Crystal & Space group & Case & Theory & Remark & Result & lab value \\
\hline
Ti$_{2}$NbVO$_{8}$ & Immm, no. 71 & Ru$_{Ti}$ defect, 1 out of 8 & r2SCAN & doubtful & calculated gap between filled and empty levels 0.000 eV & - \\
Ba$_{2}$HfSe$_{4}$ & I4/mmm, no. 139 & - & PBEsol & without LO-TO splitting & highest zone-center phonon 242 cm⁻¹ & - \\
CaLa$_{4}$N$_{4}$ & I4/m, no. 87 & (100) facet, 8.2 Å thick film & r2SCAN & - & density of states within about 0.2 eV of the Fermi level 0.386 states/eV per atom & - \\
barium gallate & Ama2, no. 40 & Zn$_{Ga}$ defect, 1 out of 12 & DD-r2SCANH & - & calculated widest gap near the Fermi level 3.578 eV; calculated gap between filled and empty levels 2.432 eV; net spin moment of the cell 1 μB; largest spin moment on one atom 0.618 μB & - \\
LiSr$_{2}$AgO$_{4}$ & P4/mmm, no. 123 & V$_{O}$ (q = 0) defect, 32-atom simulation cell, with respect to the elemental phases & PBEsol & - & formation energy 2.12 eV & - \\
Sc$_{2}$RuNi & Fm-3m, no. 225 & (110) facet, 4.4 Å thick film & PBEsol & - & calculated band gap 0.00 eV & - \\
MgPd2Sb & Fm-3m & (110) surface, 4.6 Å film & HSE03+SOC & doubtful: it includes the strain energy of another functional's geometry & surface energy 0.75 J/m² & - \\
copper(II) orthovanadate & P-1, no. 2 & Hf$_{V}$ defect, 1 out of 4 & HSE06 & doubtful: two programs disagree under PBEsol & net spin moment of the cell 5 μB & - \\
TaW$_{2}$Mo & P4/mmm, no. 123 & Sc$_{Ta}$ defect, 1 out of 8 & PET-MAD-S 1.6 (machine-learned potential) & - & substitution energy 0.57 eV & - \\
In5CP3N & Cm & - & PET-OMAD-S (machine-learned potential) & - & volume 17.8 Å³ per atom & - \\
NbIr5 & P2/m & - & HSE06 & - & calculated band gap 0.00 eV & - \\
Hf$_{2}$TaSe$_{4}$Te$_{2}$ & C2/m, no. 12 & - & rVV10 & - & volume 26.9 Å³ per atom & - \\
Zr$_{3}$RuZn$_{2}$ & P-3m1, no. 164 & - & r2SCAN & - & calculated band gap 0.00 eV & - \\
Hf$_{2}$Zr$_{2}$S$_{3}$Se$_{5}$ & Pm, no. 6 & Ti$_{Zr}$ defect (next to 1 S and 5 Se), 1 out of 4 & PET-OMat-S+D3(BJ) (machine-learned potential) & - & substitution energy 0.85 eV & - \\
Pd$_{2}$Ga$_{2}$Al & P-3m1, no. 164 & (10-10) facet, 11.0 Å thick film & optPBE-vdW & - & work function 4.75 eV & - \\
In$_{4}$Ga$_{3}$AlSb$_{8}$ & Cm, no. 8 & - & r2SCAN & - & lattice constant a 29.50 Å; lattice constant b 4.494 Å; lattice constant c 7.773 Å & - \\
Na2CrF4 & P21/c & (010) surface, 18.7 Å film & r2SCAN & - & electron affinity 0.98 eV & - \\
AgCu2In4 & Fmm2 & - & r2SCAN+D4 & - & volume 19.4 Å³ per atom & - \\
YAgS$_{2}$ & C2, no. 5 & (100) facet, 6.6 Å thick film & PBEsol & - & electron affinity 3.62 eV & - \\
indium(I) selenide & P6$_{3}$/mmc, no. 194 & (0001) facet, 5.6 Å thick film & r2SCAN & - & ionization energy 4.89 eV & - \\
RbSb & P2$_{1}$/c, no. 14 & - & HSE06 & - & lattice constant a 7.504 Å; lattice constant b 7.203 Å; lattice constant c 13.99 Å & a = 7.357, b = 7.134, c = 13.793 Å (293 K, X-ray diffraction, on the paper's own axes) \\
B11 TiAu & - & Bi$_{Au}$ defect, doped with 25% bismuth & LAK & - & density of states within about 0.4 eV of the Fermi level 0.930 states/eV per atom & - \\
NbRhAu & I4mm, no. 107 & (110) facet, 7.1 Å thick film & WC & - & work function 4.96 eV & - \\
Sb$_{8}$Se$_{3}$ & C2/m, no. 12 & Te$_{Se}$ defect (3-fold site), 1 out of 9 & r2SCAN+D3(BJ) & - & density of states within about 0.4 eV of the Fermi level 0.146 states/eV per atom & - \\
LuScS2Br2 & Pmm2 & sheet, 1 layer & rev-vdW-DF2 & doubtful & ionization energy 6.85 eV & - \\
NbFe$_{4}$Pd & F-43m, no. 216 & V$_{Fe}$ (q = 0) defect, 24-atom simulation cell, with respect to the elemental phases & SevenNet-0 (machine-learned potential) & - & formation energy 0.59 eV & - \\
Pd6NiCu & P4/mmm & neutral Ni-on-Pd antisite (next to 2 Cu, 2 Ni and 8 Pd), 32-atom cell & PBEsol & doubtful & net spin moment of the cell 6.807 μB & - \\
VFe$_{2}$Pt$_{9}$ & P4/mmm, no. 123 & - & PBEsol & - & volume 14.4 Å³ per atom & - \\
Sc$_{3}$ZnGa$_{2}$ & P4/mmm, no. 123 & Hg$_{Ga}$ defect, 1 out of 8 & r2SCAN & - & lattice constant a 3.329 Å; lattice constant c 10.19 Å; mean distance from the doped site to its 8 nearest neighbours 2.960 Å; change in volume per atom 1.466 % & - \\
Al5NAs3Sb & Cm & - & r2SCAN & - & lattice constant a 20.42 Å; lattice constant b 3.889 Å; lattice constant c 5.430 Å; density 3.956 g/cm³; mean distance to the nearest neighbour 2.262 Å; β of the conventional cell 105.3 ° & - \\
La$_{2}$Au$_{4}$GaGe$_{3}$ & P-4m2, no. 115 & Si$_{Ga}$ defect, 1 out of 4 & PBEsol & - & substitution energy 0.26 eV & - \\
CsCuS$_{4}$ & P2$_{1}$2$_{1}$2$_{1}$, no. 19 & Sb$_{S}$ defect (next to 1 Cu and 1 S), 1 out of 32 & DD-r2SCANH & - & calculated gap between filled and empty levels 1.868 eV; net spin moment of the cell 1 μB; largest spin moment on one atom 0.247 μB & - \\